HfNiSi2 [Pmma, orthorhombic] | DFT-PBE | mass density: 7.989 g cm⁻³ | ⟨dNN⟩: 2.451 angstrom | unit cell dimension a: 7.157 angstrom | b-axis length: 3.565 angstrom | c: 4.779 angstrom | mean distance between the nickel site and the 6 closest atoms: 2.464 angstrom
Mo2Si [I4/mcm] | DFT-PBEsol | mass density: 8.541 g cm⁻³ | ⟨dNN⟩: 2.512 angstrom | unit cell dimension a: 5.910 angstrom | c: 4.898 angstrom | mean distance between the molybdenum site and the 15 closest atoms: 2.900 angstrom
cubic RbPbI3 | DFT-PBE | mass density: 4.292 g cm⁻³ | ⟨dNN⟩: 3.458 angstrom | unit cell dimension a: 6.387 angstrom | mean distance between the rubidium site and the 12 closest atoms: 4.516 angstrom
AgGaSeTe [P3m1, trigonal] | DFT-PBEsol | mass density: 5.798 g cm⁻³ | ⟨dNN⟩: 2.488 angstrom | unit cell dimension a: 4.270 angstrom | c: 6.969 angstrom | mean distance between the silver site and the 4 closest atoms: 2.614 angstrom
Hg5S4Se [R3m] | DFT-PBE | mass density: 7.239 g cm⁻³ | ⟨dNN⟩: 2.607 angstrom | unit cell dimension a: 4.279 angstrom | c: 52.51 angstrom | mean distance between the mercury site and the 4 closest atoms: 2.623 angstrom
WSi3O8 [C2, monoclinic] | DFT-PBEsol | mass density: 3.342 g cm⁻³ | ⟨dNN⟩: 1.644 angstrom | unit cell dimension a: 7.904 angstrom | b-axis length: 6.239 angstrom | c: 7.983 angstrom | lattice parameter β (conventional cell): 91.32 degrees
CuGaSe2 [I4_1/amd, tetragonal] | DFT (LDA) | mass density: 6.985 g cm⁻³ | ⟨dNN⟩: 2.572 angstrom | unit cell dimension a: 5.162 angstrom | c: 10.39 angstrom | closest interatomic contact involving copper: 2.569 angstrom; vs experiment: CuGaSe2 (chalcopyrite, I-42d): density = 5.56 g/cm³
Ru6MoSi6 [P6/mmm, hexagonal] | DFT-PBE | mass density: 7.789 g cm⁻³ | ⟨dNN⟩: 2.427 angstrom | unit cell dimension a: 5.355 angstrom | c: 7.477 angstrom | mean distance between the ruthenium site and the 10 closest atoms: 2.593 angstrom
PbAl2TiO6 [P-3m1, trigonal] | PBE+D3(BJ) | mass density: 5.934 g cm⁻³ | ⟨dNN⟩: 1.916 angstrom | unit cell dimension a: 3.320 angstrom | c: 11.87 angstrom | mean distance between the titanium site and the 6 closest atoms: 2.067 angstrom
MnAl6 [Cmcm, orthorhombic] | DFT-PBEsol | mass density: 3.424 g cm⁻³ | ⟨dNN⟩: 2.484 angstrom | unit cell dimension a: 7.478 angstrom | b-axis length: 6.411 angstrom | c: 8.775 angstrom | mean distance between the manganese site and the 10 closest atoms: 2.533 angstrom; vs experiment: density = 3.27 g/cm³ (single crystal, contains slight Zn, Zn0.03Mn0.96Al6), a = 7.552, b = 6.498, c = 8.87 Å (on the paper's own axes)
Cu2Cl3 [R-3c] | DFT (LDA) | mass density: 4.574 g cm⁻³ | ⟨dNN⟩: 2.365 angstrom | unit cell dimension a: 5.984 angstrom | c: 16.40 angstrom | mean distance between the copper site and the 6 closest atoms: 2.408 angstrom
GaAl2BN4 [Ama2, orthorhombic] | DFT-PBE | mass density: 4.130 g cm⁻³ | ⟨dNN⟩: 1.733 angstrom | unit cell dimension a: 6.029 angstrom | b-axis length: 6.026 angstrom | c: 8.434 angstrom